DFT results

LuCsTeSe in R3m was studied in TASK, where its average electron effective mass equals 0.49 mₑ.
Within mBEEF, Li2SiF6 in P-31m is found to have a theoretical E_gap of 9.99 eV.
Within rSCAN, HfTi2Sb in P4/mmm is found to have a density of states within about 0.2 eV of the Fermi energy of 1.026 states/eV per atom and a mean Fermi velocity ⟨v_F⟩ of 2.578 10⁵ m/s.
Within DFT-r2SCAN, CaRhMnSi2 in I-4m2 is found to have a total magnetic moment per atom of 0.55 Bohr magnetons per atom.
Si4Ge3Sn in Cm (-3% biaxial strain in the (001) plane, other dimensions held) was studied in DFT-HSE06, where its E_strained − E_unstrained equals 22.50 meV/atom and its mean in-plane normal stress in the tension-positive convention equals -5.427 GPa.
VZrTa10 in C2/m was studied in DFT-r2SCAN, where its density of states within about 0.4 eV of the Fermi energy equals 1.388 states/eV per atom, its polycrystalline shear modulus in the Voigt-Reuss-Hill approximation equals 54.80 GPa, its modulus of elasticity (Hill average) equals 149.6 GPa, its highest phonon frequency at q = 0 for the cell used in the calculation equals 193.4 1/cm, its excess enthalpy over a mechanical mixture of Cmmm Ta5V and Cmmm Ta5Zr equals 20.65 meV/atom and its polycrystalline Poisson's ratio ν (Hill average) equals 0.365.
Within DFT-r2SCAN, AuYS2 in P2/m (remark: without LO-TO splitting) is found to have a top zone-centre optical mode of 338 1/cm.
Bi2Sn2Ca3Ba in Fmmm was studied in DFT-PBEsol, where its ΔH_f equals -0.68 eV atom⁻¹.
Within r²SCAN+D3(BJ), BaSr3Mg2As2P2 in Cm is found to have an average high-frequency dielectric constant of 7.366 and an orientationally averaged refractive index in the long-wavelength limit of 2.714.
InRh2Fe in P4/mmm (-4.5% uniaxial strain along [100], other dimensions held) was studied in AM05, where its total magnetic moment per atom equals 1.07 Bohr magnetons per atom.
CsHS in R3m was studied in DFT-r2SCAN, where its highest phonon frequency at q = 0 for the cell used in the calculation equals 2663 1/cm.
rock-salt LiBr was studied in DFT-PBEsol, where its bulk modulus B equals 29 GPa. In experiments on it, the bulk modulus is 23.8 GPa (NaCl structure, 298 K, adiabatic).
Within HSEsol, FeGe2 in I4/mcm (+0.8% biaxial strain in the (110) plane) is found to have a theoretical E_gap of 0.00 eV. Measurements on unstrained FeGe2 (I4/mcm) find a band gap of 0 eV (metallic, no gap).
Ga2AsSb in Cm was studied in DFT-r2SCAN, where its volume per atom equals 25.7 Å³/atom.
Al5Ga2N7 in R3m was studied in DFT-PBEsol, where its ΔH_f equals -1.20 eV atom⁻¹.
Ba3Se2Te in P-3m1 was studied in N12, where its directionally averaged hole effective mass (harmonic mean) equals 0.526 mₑ, its polycrystalline shear modulus in the Voigt-Reuss-Hill approximation equals 19.90 GPa, its modulus of elasticity (Hill average) equals 50.05 GPa, its stiffness matrix element C11 equals 59.07 GPa and its stiffness matrix element C12 equals 19.08 GPa.
Within DFT-r2SCAN, KAlO2 in Pna21 (on the lattice of AgAlO2) is found to have a softest optical mode frequency at q = 0 (negative if unstable) of -59.63 1/cm.
Sn2Ag in I4/mcm was studied in PET-OMAD-S (machine-learned potential), where its softest optical mode frequency at q = 0 (negative if unstable) equals 45.19 1/cm.
Within DFT-HSE06, NiSn2 in Fm-3m is found to have a bulk modulus B of 95 GPa.
Within AM05, Ge2STe in Cm (+1% biaxial strain in the (001) plane) is found to have a theoretical direct band gap of 0.458 eV.
AsAt3 in R-3 (at 3 GPa) was studied in HSE06+D3, where its cell parameter a equals 7.033 Å, its c-axis lattice parameter equals 19.41 Å, its mass per unit volume equals 8.448 g/cm3, its mean nearest-neighbor separation equals 2.831 Å, its minimum first-shell distance around At equals 2.831 Å and its d_max from At to its first coordination shell equals 2.971 Å.
Bi2TbLi3 in P-3m1 was studied in DFT-HSE06, where its density of states within about 0.2 eV of the Fermi energy equals 0.024 states/eV per atom, its near-E_F spin polarization equals 94.05 % and its maximum local spin moment equals 6.072 Bohr magnetons.
Zn2BeCaS4 in P3m1 was studied in DFT (LDA), where its average electron effective mass equals 0.28 mₑ.
NbScPb2O6 in R-3 was studied in DFT-HSE06, where its volume per atom equals 13.3 Å³/atom.